Computed values

We ran HSE06@PBE on the (010) surface of HfZrO4 in Pc (5.0 Å film) and found that its calculated band gap is 5.21 eV.
Experiment gives GaP (F-43m) a band gap of 2.24 eV (sphalerite, 298 K). We ran HSE06 on zinc blende GaP and found that its calculated band gap is 2.26 eV.
Measurements on bulk In (I4/mmm) find a band gap of 0 eV (a metal, no gap). When a (100)-oriented body-centered tetragonal In surface (5.0 Å thick layer) is calculated with PBEsol, the calculated band gap is 0.00 eV.
When a (0001)-oriented covellite CuS surface (22.0 Å thick layer) is calculated with r²SCAN, the calculated band gap is 0.00 eV.